[r²SCAN] ZnOsS3 in Pmc21: ρ = 6.47 g cm⁻³, crystal binding energy relative to isolated atoms = 4.08 eV atom⁻¹
[r²SCAN] tetragonal Cu2TiAl in #123, non-spin-polarized: ρ = 6.25 g cm⁻³, crystal binding energy relative to isolated atoms = 4.32 eV atom⁻¹, density of states at the Fermi energy = 0.42 per eV per atom
[r²SCAN] tetragonal ThNiAsN in #129: ρ = 9.16 g cm⁻³, energy relative to the most stable decomposition products = -120 meV per atom, crystal binding energy relative to isolated atoms = 5.86 eV atom⁻¹, density of states at the Fermi energy = 0.38 per eV per atom
[r2SCAN+U] Pb2MnWO6 in Pnma: atomic volume = 14 Å³/atom
[r²SCAN] LaBiOSe2 in P4/nmm: ρ = 6.84 g cm⁻³, energy relative to the most stable decomposition products = -5 meV per atom, crystal binding energy relative to isolated atoms = 4.74 eV atom⁻¹
[r²SCAN] rhombohedral EuTa4C3N2 in #166: calculated band-gap energy = 0.0 eV
[r2SCAN+rVV10] CdCl2-type nickel chloride: atomic volume = 21 Å³/atom; vs measured: volume = 20.31 Å³/atom (diffraction)
[HSE] monoclinic Ho2SeS2 in #5 (remark: 4f levels left out): calculated direct gap Eg^dir = 3.24 eV
[r²SCAN] tetragonal NaCoS2 in #122: enthalpy of formation = -0.7 eV atom⁻¹
[r²SCAN] tetragonal Mg4Ni2PtO8 in #139: largest altermagnetic band splitting = 0.43 eV, average altermagnetic spin splitting = 0.052 eV, E(lowest non-altermagnetic order) − E(lowest altermagnetic order) = 47.2 meV per magnetic atom
[r²SCAN] orthorhombic NaLu2NbO6 in #58: ρ = 6.98 g cm⁻³, crystal binding energy relative to isolated atoms = 6.58 eV atom⁻¹
[r²SCAN] tetragonal CsAg2F5 in #109: largest altermagnetic band splitting = 0.18 eV, average altermagnetic spin splitting = 0.035 eV, E(lowest non-altermagnetic order) − E(lowest altermagnetic order) = 35.4 meV per magnetic atom
[r²SCAN] tetragonal CsScHfO4 in #82: magnetic moment per atom = 0.0 μ_B/atom
[GGA-PBE] rhombohedral Ce5Fe2B6 in #166: incompressibility = 117 GPa
[GGA-PBE] ZrGa4 in P4/mmm, no spin: shear modulus of elasticity = 33 GPa, Young modulus = 88 GPa
[r²SCAN] cubic Ba2GdPaO6 in #225: enthalpy of formation = -3.6 eV atom⁻¹